First-principles data

DFT-r2SCAN run on cubic Lu2MnS4 (lutetium manganese sulfide) in #227, at 300 kelvin finished: third- to second-order force ratio F_3/F_2 in percent at classical thermal displacements = 19, four-phonon percentage of the total scattering rate of heat-carrying phonons = 8, percentage contribution of tunneling to thermal conductivity = 3
HSE06 + spin-orbit coupling run on monoclinic GeSi2As3 in #12 finished: σ/τ (undoped, 600 K) = 6.1e-05 ×10¹⁸ per Ω m s, σ/τ (undoped, 900 K) = 0.0056 ×10¹⁸ per Ω m s
DFT-r2SCAN run on AlB2-type zirconium boride in #191 finished: pressure coefficient dω/dp of the highest optical phonon = 4.6 cm-1/GPa, −∂ln ν/∂ln V for the topmost phonon mode = 1.44, smallest Gruneisen parameter of phonon modes at 50 cm-1 and above = 1.21, bulk modulus of elasticity = 242 GPa; vs observed: bulk modulus = 215 GPa (AlB2 type)
r2SCAN+rVV10 run on Bi2GeS4 in R-3m (remark: has imaginary modes; without LO-TO splitting) finished: highest phonon wavenumber at q = 0 (without LO–TO splitting) = 278 cm⁻¹
DFT-r2SCAN run on Sr2MgMoO6 in P21/c, at 300 K finished: heat-carrier mean free path (median) = 3.4 nm, median v_g of heat-carrying phonons = 2.6 km/s, median lifetime of heat-carrying phonons = 2.0 ps
HSE06 + spin-orbit coupling run on KTlCl4 in I41/a, holes (remark: The holes are so heavy that they may hop rather than move in bands, which the calculation assumes) finished: (S²σ/τ)_max at T = 300 K = 9.9 ×10¹⁰ W/(m K² s), (S²σ/τ)_max at T = 600 K = 14 ×10¹⁰ W/(m K² s), (S²σ/τ)_max at T = 900 K = 15 ×10¹⁰ W/(m K² s)
HSE06 + spin-orbit coupling run on cubic lead zirconium oxide in #221, p-type conduction finished: Seebeck coefficient (1e+18 cm⁻³ doping, 900 K) = 790 μV K⁻¹, Seebeck coefficient (1e+19 cm⁻³ doping, 900 K) = 593 μV K⁻¹, Seebeck coefficient (1e+20 cm⁻³ doping, 900 K) = 398 μV K⁻¹, Seebeck coefficient (1e+21 cm⁻³ doping, 900 K) = 224 μV K⁻¹
r2SCAN + spin-orbit coupling run on orthorhombic MoCr2Si6 (molybdenum chromium silicide) in #21 (remark: The undoped crystal's own electrons and holes change the coefficient by 10 μV/K or more up to 10¹⁹ per cm³ at 600 K and up to 10²⁰ at 900 K, and the second set's often at heavier doping and lower temperature too. Those values hang on the gap, and on giving electrons and holes the same relaxation time. HSE06 gives these bands a gap of 1.10 eV) finished: relaxation-time-normalized electrical conductivity of the undoped crystal parallel to the a axis at 300 K = 0.00082 ×10¹⁸ per Ω m s, relaxation-time-normalized electrical conductivity of the undoped crystal parallel to the a axis at 600 K = 0.15 ×10¹⁸ per Ω m s, relaxation-time-normalized electrical conductivity of the undoped crystal parallel to the a axis at 900 K = 1.1 ×10¹⁸ per Ω m s, intrinsic σ/τ along b at 300 K = 0.00072 ×10¹⁸ per Ω m s, intrinsic σ/τ along b at 600 K = 0.12 ×10¹⁸ per Ω m s, intrinsic σ/τ along b at 900 K = 0.86 ×10¹⁸ per Ω m s
HSE06 + spin-orbit coupling run on C2H5LiS in P21/c, electrons finished: Seebeck coefficient (1e+18 cm⁻³ doping, 600 K) = -576 μV K⁻¹, Seebeck coefficient (1e+19 cm⁻³ doping, 600 K) = -378 μV K⁻¹, Seebeck coefficient (1e+20 cm⁻³ doping, 600 K) = -191 μV K⁻¹, Seebeck coefficient (1e+21 cm⁻³ doping, 600 K) = -53 μV K⁻¹
DFT-r2SCAN run on monoclinic Ba2LaNbO6 (barium lanthanum niobium oxide) in #12 finished: position of the strongest Raman peak = 106 cm⁻¹, area % of the strongest Raman peak = 20, Raman efficiency dS/dΩ of the most intense line = 120 ×10⁻⁹ per cm per sr, combined scattering efficiency of all Raman-active modes = 610 ×10⁻⁹ per cm per sr, average high-frequency dielectric constant ε_∞ = 4.49
DFT-r2SCAN run on hexagonal PrCd3P3 (praseodymium cadmium phosphide) in #194 finished: Δa/a_0 in percent at a ΔV/V_0 of 1% = 0.28, Δc/c (%) per 1% ΔV/V = 0.44
DFT-r2SCAN run on tetragonal MgHfWO6 (magnesium hafnium tungsten oxide) in #102 finished: Fröhlich α (electrons) = 3.46, e⁻ polaron binding energy = 301 meV, polaron effective mass m*_p (electron) = 4.9 m_e, Fröhlich coupling constant α for holes = 3.31, h⁺ polaron binding energy = 289 meV, polaronic hole mass = 4.3 m_e
DFT-r2SCAN run on orthorhombic Na2LiGaAs2 (sodium lithium gallium arsenide) in #64 finished: atomic volume = 20.5 Å^3/atom; vs observed: volume = 20.82 Å³/atom (diffraction)
DFT-r2SCAN run on orthorhombic Ag2PdO2 (silver palladium oxide) in #71, at 300 kelvin finished: median speed of heat-carrying phonons along the highest-κ direction = 3.5 km/s, median relaxation time of heat-carrying phonons along the highest-κ direction = 2.1 ps
DFT-r2SCAN run on Sr2PtN2 in I4/mmm, at 300 K finished: heat-carrier mean free path (median) = 31 nm, median v_g of heat-carrying phonons = 2.0 km/s, median lifetime of heat-carrying phonons = 15 ps
r2SCAN + spin-orbit coupling run on monoclinic Ba4Bi3SbO12 in #12 (remark: The undoped crystal's own electrons and holes change the coefficient by 10 μV/K or more up to 10¹⁸ per cm³ at 900 K, and the second set's often at heavier doping and lower temperature too. Those values hang on the gap, and on giving electrons and holes the same relaxation time. r2SCAN usually makes a gap too narrow. HSE06 gives these bands a gap of 1.33 eV) finished: intrinsic S at T = 600 K (DOS scattering model) = -624 μV K⁻¹, intrinsic S at T = 900 K (DOS scattering model) = -344 μV K⁻¹
r2SCAN + spin-orbit coupling run on rhombohedral KBOC in #160, p-type conduction (remark: The holes are so heavy that they may hop rather than move in bands, which the calculation assumes) finished: Seebeck coefficient (1e+18 cm⁻³ doping, 300 K) = 785 μV K⁻¹, Seebeck coefficient (1e+19 cm⁻³ doping, 300 K) = 587 μV K⁻¹, Seebeck coefficient (1e+20 cm⁻³ doping, 300 K) = 388 μV K⁻¹, Seebeck coefficient (1e+21 cm⁻³ doping, 300 K) = 191 μV K⁻¹
DFT-r2SCAN run on hexagonal TaRu7 intermetallic in #187 finished: a-axis thermal pressure coefficient at 300 K = 5.7 MPa/K, b-axis thermal pressure coefficient at 300 K = 5.7 MPa/K, temperature derivative of thermal pressure in the c direction at 300 K = 7.2 MPa/K
DFT-r2SCAN run on orthorhombic Mg2PdO4 (magnesium palladium oxide) in #74, at 300 kelvin finished: phononic part of the thermal conductivity for heat flow along the crystallographic a axis = 32 W/(m·K), b-direction phonon thermal conductivity k_ph = 54 W/(m·K), c-axis phonon thermal conductivity k_ph = 31 W/(m·K)
r2SCAN and r2SCAN+rVV10 run on Mg(NH3)2Br2 in Pnma finished: highest infrared-active longitudinal optical mode frequency = 3521 cm⁻¹
r2SCAN+U run on La3VO6 in Cmc21, at 600 K finished: phonon frequency below which 50% of the heat is carried for a grain size of 100 nm = 52 cm⁻¹, phonon frequency below which 90% of the heat is carried for a grain size of 100 nm = 248 cm⁻¹
DFT-r2SCAN run on cubic Ti3MoN4 (titanium molybdenum nitride) in #221 finished: NN Mo–N separation = 2.13 Å, NN Ti–N separation = 2.13 Å
r2SCAN + spin-orbit coupling run on monoclinic Ba3V4O13 (barium vanadium oxide) in #15, p-type conduction (remark: The holes are so heavy that they may hop rather than move in bands, which the calculation assumes) finished: (S²σ/τ)_max at T = 300 K = 9.4 ×10¹⁰ W/(m K² s), (S²σ/τ)_max at T = 600 K = 8.0 ×10¹⁰ W/(m K² s), (S²σ/τ)_max at T = 900 K = 7.1 ×10¹⁰ W/(m K² s)
r2SCAN+U run on triclinic calcium manganese diphosphate in #2 finished: upper limit of the phonon spectrum = 1226 cm⁻¹, maximum ω_LO(Γ) = 1226 cm⁻¹, first moment of the normalized phonon density of states = 479 cm⁻¹, first-moment Debye temperature = 918 K, maximum phonon gap width Δω_max = 176 cm⁻¹, zero-point vibrational energy = 89.0 meV per atom